Simulation summary

Nb10C7 (space group C2/m) by PBEsol+DMFT at 600 K with a fixed double counting, paramagnetic -> paramagnetic DMFT band gap 0.0 eV, m*/m_band (DMFT) 1.09, linear specific-heat coefficient γ (DMFT, per f.u.) 15.6 mJ/(mol K²), instantaneous local moment (DFT+DMFT) 1.693 μ_B, DMFT persistent local moment 0.08 μ_B
tetragonal Heusler Mn2RhSn by r2SCAN -> max. atomic moment 3.88 μ_B, Js 0.00 T, magnitude of the spin polarization at the Fermi level 0.00 %, energy by which FM order is favored over the best competing order -136 meV per magnetic atom; vs measured: ordered moment 3.47 μB (inverse tetragonal Heusler, for Mn, 1.8 K, powder neutron diffraction), saturation moment per atom 0.4925 μB (inverse tetragonal Heusler, 1.8 K, SQUID magnetometry)
Ge2SeS (space group P-1) by r2SCAN+rVV10 -> volume per atom 22.4 A^3/atom
NaInO (space group Cmcm) by HSE06 -> calculated band gap Eg 0.00 eV
CeNiC2 (space group Amm2) by r2SCAN -> Young modulus 213 GPa
(010)-oriented CsSbO2 surface (space group C2/c) by r2SCAN -> ionization energy 3.50 eV
ThMgC (space group P4/nmm) by r2SCAN -> modulus of rigidity 58 GPa, Young modulus 141 GPa
delafossite CuGaO2 (space group R-3m) by r2SCAN+rVV10 -> bulk modulus K 179 GPa; vs measured: bulk modulus 202 GPa (delafossite, powder)
(100)-oriented AcPt4Hg surface (space group F-43m) by r2SCAN -> surface energy per unit area 1.35 J m⁻²
FeNiSi (space group Pnma) by r2SCAN -> volume per atom 11.4 A^3/atom
tantalum arsenide (TaAs) (space group I41md) by r2SCAN -> heat of formation -0.64 eV per atom
BaNb2O3(PO4)2 (space group R-3m) by r2SCAN -> volume per atom 14.7 A^3/atom
pyrochlore Ca2Ru2O7 by HSE06 -> calculated band gap Eg 0.93 eV
MnIr4 (space group I4/m), double counting: fixed, kelvin: 600 by r2SCAN+DMFT at 600 K with a fixed double counting, paramagnetic -> paramagnetic DMFT band gap 0.0 eV, largest long-lived local moment along one axis in paramagnetic DMFT 2.20 μ_B, maximum DMFT instantaneous local moment √⟨m_z²⟩ 2.84 μ_B
(001)-oriented LaZrTa3O11 surface (space group C2) by r2SCAN (remark: perhaps lowered by a distortion) -> surface energy per unit area 1.92 J m⁻²
potassium formate (KHCO2) (space group Cmcm) by diffusion Monte Carlo on cohesion (with LDA's fixed nodes, against r2SCAN) -> DMC correction to E_coh -0.03 eV per atom
DyFe4Si2 (space group Pnnm) by r2SCAN (remark: 4f moments left out) -> max. atomic moment 2.57 μ_B, Js 1.08 T, magnitude of the spin polarization at the Fermi level 26 %, energy by which FM order is favored over the best competing order 5 meV per magnetic atom
chalcopyrite BeGeAs2 by HSEsol -> heat of formation -0.26 eV per atom
Cu2ZnSnTe2Se2 (space group C2) by HSE06 -> calculated band gap Eg 0.59 eV
GeSeS (space group P21/c) by HSE06 -> calculated direct gap Eg^dir 3.06 eV, calculated band gap with SOC 2.82 eV
SrTe2 (space group I4/mcm) by r2SCAN -> clamped-ion permittivity ε∞ computed with the r2SCAN functional 8.21
FeAlTiO5 (space group Cmc21) by r2SCAN+U -> modulus of rigidity 87 GPa, Young modulus 229 GPa
LiV2O5 (space group Pmn21) by r2SCAN+U -> volume per atom 11.8 A^3/atom; vs measured: LiV2O5 (Cmcm): volume 12.53 Å³/atom (diffraction)
SeF6 (space group R-3) by r2SCAN+rVV10 -> net magnetization 0.00 μ_B/atom